wurtzite BP; PBE0-1/3; calculated minimum direct band gap: 4.908 eV [measured: BP (F-43m): smallest direct gap 4.25 eV (film, photo- and electroreflectance)]
RbF5 [I41/amd], on the lattice of KF5; HLE17; calculated minimum direct band gap: 1.266 eV
GaB3N2P2, two-dimensional structure, uniaxially strained in-plane by -2%, normal to a shortest lattice vector; hybrid DFT (HSE06) (remark: doubtful: the cell may not be fully relaxed); calculated minimum direct band gap: 3.143 eV
C5RuSe5 [C2/c, No. 15], at 8 GPa; DFT (PBEsol); calculated minimum direct band gap: 0.625 eV
TaSn2Sc3Ca3O14 [P321, No. 150], at 3 GPa; DFT (PBEsol); calculated minimum direct band gap: 2.950 eV
LiLuO2 [I41/amd], +1.5% biaxial strain in the (110) plane; LDA (VWN); calculated minimum direct band gap: 3.655 eV
CS2 [Cmce, No. 64], at 2 GPa; DD-r²SCANH; calculated minimum direct band gap: 4.464 eV; median optical transition energy: 6.086 eV
BiCuRb2Cs3Sb [R3m, No. 160], at 6 GPa; BEEF-vdW; calculated minimum direct band gap: 1.337 eV
alpha-Hg2MoO4 [C2/c]; evGW0@r²SCAN; calculated minimum direct band gap: 3.178 eV
PbAg2SiO4 [I-4, No. 82], at 12 GPa; GW (G0W0@PBEsol); calculated minimum direct band gap: 2.183 eV
Sn2ZrHf2Se10 [P-3m1, No. 164], ε_biax = +2% in the (0001) plane; DFT-LDA; calculated minimum direct band gap: 0.963 eV
CClP [I4mm], at 1.5 GPa; HSE06+D3; calculated minimum direct band gap: 4.011 eV; hole eff. mass (directional harmonic avg.): 1.010 m₀; single-crystal elastic constant C11: 9.95 GPa; single-crystal elastic constant C12: 14.41 GPa; single-crystal elastic constant C13: 6.36 GPa; single-crystal elastic constant C33: 28.35 GPa
Ba2KRbSb2 [P-6m2, No. 187], fixed CsKBa2Sb2 cell; hybrid DFT (HSE06); calculated minimum direct band gap: 0.965 eV
CdZn5S4Te2 [R3]; DD-r²SCANH; calculated minimum direct band gap: 2.461 eV
Hg5ZnBe2S8 [C2, No. 5]; GLLB-SC; calculated minimum direct band gap: 1.649 eV
C7H9N [Fdd2], at 2 GPa; r²SCAN+rVV10; calculated minimum direct band gap: 4.253 eV
TiZrPtSe6 [Cm, No. 8], fixed HfZrTiSe6 cell; rev-vdW-DF2; calculated minimum direct band gap: 0.307 eV
ZrTeS2 [Pm, No. 6]; HSE06+D3(BJ) (remark: doubtful); calculated minimum direct band gap: 0.660 eV
InAlS2 [Cm], on the lattice of InAlSe2; sX-LDA; calculated minimum direct band gap: 1.866 eV
SnZrHf2S8 [P1, No. 1]; GW (G0W0@r²SCAN); calculated minimum direct band gap: 1.795 eV
Nb2LiKS6 [R3, No. 146]; MN15; calculated minimum direct band gap: 3.645 eV
RbInI4O12 [C2]; M06-HF; calculated minimum direct band gap: 11.11 eV
Ti3Si5C8 [P3m1, No. 156], fixed Zr3Si5C8 cell; MGGAC; calculated minimum direct band gap: 1.523 eV
BaSr2AlO4F [I4/mcm], -0.8% biaxial strain in the (110) plane; DFT (r2SCAN); calculated minimum direct band gap: 5.184 eV
C13H10N4Te5 [C2, No. 5]; rVV10; calculated minimum direct band gap: 1.141 eV
C30H12O4 [P-1, No. 2]; HLE17; calculated minimum direct band gap: 1.725 eV [measured: C30H12O4 (P-1): optical gap 2.2 eV (film, UV-vis absorption onset)]
AgHBr2 [I4/mcm]; DFT (r2SCAN); calculated minimum direct band gap: 2.169 eV
Cd3Mg2Se4Te [Imm2]; PBE0-1/3; calculated minimum direct band gap: 2.855 eV
PtBaO3 [Cmcm, No. 63]; GW (G0W0@r²SCAN); calculated minimum direct band gap: 2.148 eV
Mg2Cd2SSe3 [P3m1, No. 156]; TASK; calculated minimum direct band gap: 2.874 eV
Ge4SPoTe2 [Fmm2, No. 42], +2.4% biaxial strain parallel to (001), zero out-of-plane strain; MN15; calculated minimum direct band gap: 2.023 eV
SiSe2 [P21/c, No. 14], -1% [010] uniaxial strain; DFT (r2SCAN); calculated minimum direct band gap: 2.592 eV